- cubic ceria, (110) surface plane, terminated by half a plane of CeO<sub>2</sub> over CeO<sub>2</sub>, from the bulk band edges: r2SCAN meta-GGA VBM depth below vacuum 5.90 eV; vs lab value: CeO2 (Fm-3m): ionisation energy = 7.6 eV (film, (100) face, photoelectron spectroscopy)
- ScVPt2Sn2 (Pmn21), (011) surface, ending in ScPt0.5 (out of ScPtSn) over Sn, from the bulk band edges: r2SCAN meta-GGA VBM depth below vacuum 3.33 eV
- Na<sub>3</sub>MgHP<sub>2</sub>O<sub>8</sub> (P-1), (101) surface plane, terminated by half a plane of NaH over NaO, from the bulk band edges: r2SCAN meta-GGA VBM depth below vacuum 5.91 eV
- KBi<sub>2</sub>CuS<sub>4</sub> (Cmc2<sub>1</sub>), (130) surface plane, terminated by Cu over K, from the bulk band edges: HSE06 hybrid DFT VBM depth below vacuum 4.85 eV
- Pb<sub>3</sub>O(OH)<sub>2</sub>I<sub>2</sub> (C2/m), (100) surface plane, terminated by I over Pb, from the bulk band edges: HSE06 hybrid DFT VBM depth below vacuum 6.53 eV
- Mg<sub>4</sub>TiN<sub>4</sub> (P-1), (-221) surface plane, terminated by Mg<sub>4</sub>TiN<sub>4</sub> over Mg<sub>4</sub>TiN<sub>4</sub>, from the bulk band edges: HSE06 hybrid DFT VBM depth below vacuum 4.62 eV
- Te<sub>4</sub>O<sub>9</sub> (R-3), (0001) surface plane, terminated by 3 O over 3 Te, 3 O and 3 O, from the bulk band edges: r2SCAN+rVV10 VBM depth below vacuum 6.89 eV
- C14H14MnN10 (P21/c), (100) surface, ending in N over N, N (out of HN) and Mn, from the bulk band edges: r2SCAN+rVV10 VBM depth below vacuum 6.07 eV
- Au<sub>3</sub>F<sub>8</sub> (P2<sub>1</sub>/c), (10-1) surface plane, terminated by F over AuF<sub>2</sub>, from the bulk band edges: r2SCAN+rVV10 VBM depth below vacuum 7.56 eV
- Ga<sub>2</sub>SnSe<sub>4</sub> (Cccm), (001) surface plane, terminated by half a plane of Sn over Se, from the bulk band edges: HSE06 hybrid DFT VBM depth below vacuum 5.45 eV
- BaCaSiS<sub>4</sub> (P2<sub>1</sub>/m), (010) surface plane, terminated by half a plane of S over BaCaSiS<sub>2</sub>, from the bulk band edges: r2SCAN+rVV10 VBM depth below vacuum 6.26 eV
- Ca<sub>2</sub>CuO<sub>3</sub> (dicalcium cuprate) (Immm), (110) surface plane, terminated by O over Ca<sub>2</sub>CuO<sub>2</sub>, from the bulk band edges: r2SCAN meta-GGA VBM depth below vacuum 5.21 eV
- K<sub>3</sub>CeP<sub>2</sub>S<sub>8</sub> (P2<sub>1</sub>/c), (100) surface plane, terminated by P over 2 S, from the bulk band edges: HSE06 hybrid DFT VBM depth below vacuum 6.08 eV
- Ba2Mn2As2O (C2/m), (111) surface, ending in Mn over Ba, from the bulk band edges: HSE06 hybrid DFT VBM depth below vacuum 3.65 eV
- Bi<sub>2</sub>(SO<sub>4</sub>)<sub>3</sub> (bismuth sulfate) (C2/c), (20-1) surface plane, terminated by O over O and 2 O, from the bulk band edges: HSE06 hybrid DFT VBM depth below vacuum 9.29 eV
- Ag<sub>2</sub>FeGeSe<sub>4</sub> (Pmn2<sub>1</sub>), (110) surface plane, terminated by Fe over Se, from the bulk band edges: r2SCAN meta-GGA VBM depth below vacuum 5.23 eV